DFT results

optB86b-vdW run on antifluorite K2Te finished: formation energy = -1.06 eV per atom
HSEsol run on berthierite (FeS4Sb2) [No. 62] finished: formation energy = -0.42 eV per atom; vs experimental value: formation enthalpy = -256.2 kJ/mol, or -0.3793 eV/atom (298.15 K, critical compilation of equilibrium and calorimetric data)
PBE0 run on TmZn [Pm-3m] finished: formation energy = -0.37 eV per atom
revPBE+D3 run on beta-NaFeO2-type GaLiS2 finished: formation energy = -1.10 eV per atom
r²SCAN+D4 run on Al2NiY [No. 63] finished: formation energy = -0.68 eV per atom
PBE run on Ni3Sn4 [C2/m] finished: formation energy = -0.22 eV per atom; vs experimental value: formation enthalpy = -168 kJ/mol (solution calorimetry in liquid tin)
rVV10 run on pyrite-type RuS2 finished: formation energy = -0.59 eV per atom; vs experimental value: formation enthalpy = -201 kJ/mol
PET-MAD (a learned potential that was trained on r²SCAN), at its own relaxed structure and not DFT's run on rock-salt NaBr [Fm-3m] finished: formation energy = -1.81 eV per atom; vs experimental value: formation enthalpy = -361.02 kJ/mol (298.15 K)